ordered Ba0.5Sr0.5TiO3 (I4mm, tetragonal) was studied in PET-OMat-S (machine-learned potential), where its volume per atom equals 13 Å3/atom. Within DFT-PBEsol, BiO6ScSr2 (P4/mmm, tetragonal) is found to have a volume per atom of 14 Å3/atom. GeO2 (germanium dioxide) (I-4m2, tetragonal) was studied in MACE-MPA-0 (machine-learned potential), where its volume per atom equals 18 Å3/atom. Measurements on GeO2 (P42/mnm) find a volume of 9.20 Å³/atom (diffraction). Within DFT (LDA), wurtzite Si0.5Ge0.5 is found to have a volume per atom of 21 Å3/atom. Within DFT-PBEsol, ordered Ta0.5Nb0.5O2 (Pmmm, orthorhombic) (P = 6 GPa) is found to have a volume per atom of 11 Å3/atom. Within rev-vdW-DF2, NbSe8W3 (Pmm2, orthorhombic) is found to have a volume per atom of 21 Å3/atom. NbFeSb (F-43m) was studied in MACE-MPA-0 (machine-learned potential), where its volume per atom equals 17 Å3/atom. ordered Sc0.25In0.25Ga0.25Al0.25N (P1, triclinic) (67% unlike-species pairs, P1 ordering) was studied in DFT-PBE, where its volume per atom equals 13 Å3/atom. Within DFT-PBEsol, Al3RuTa4 (Im-3m, cubic) is found to have a volume per atom of 16 Å3/atom. CrNbSi (P-62m, hexagonal) was studied in DFT-PBEsol, where its volume per atom equals 14 Å3/atom. CHfN4Zr4 (R-3m, rhombohedral) ((11-20) in-plane biaxial strain of +3%) was studied in MACE-MPA-0 (machine-learned potential), where its volume per atom equals 13 Å3/atom. wurtzite zinc telluride (P63mc, hexagonal) (P = 4 GPa) was studied in WC, where its volume per atom equals 26 Å3/atom. When ZnTe (P63mc) at ambient pressure is measured, the volume is 27.59 Å³/atom (diffraction). Within DFT-PBE, Ir3SeTe5 (Cm, monoclinic) ((010) in-plane biaxial strain of +1.6%) is found to have a volume per atom of 24 Å3/atom. ordered Cd0.25Zn0.75S0.75Se0.25 (R3m, rhombohedral) ((0001) in-plane biaxial strain of +3%) was studied in DFT-PBEsol, where its volume per atom equals 22 Å3/atom. Within DFT-PBE, Hf2ZrNbO8 (Pmm2) (+2.4% biaxial strain in the (010) plane) is found to have a volume per atom of 12 Å3/atom. AgMg (R-3m, rhombohedral) ((0001) in-plane biaxial strain of -1.5%) was studied in DFT (LDA), where its volume per atom equals 17 Å3/atom. In experiments on unstrained AgMg (Pm-3m), the volume is 18.00 Å³/atom (diffraction).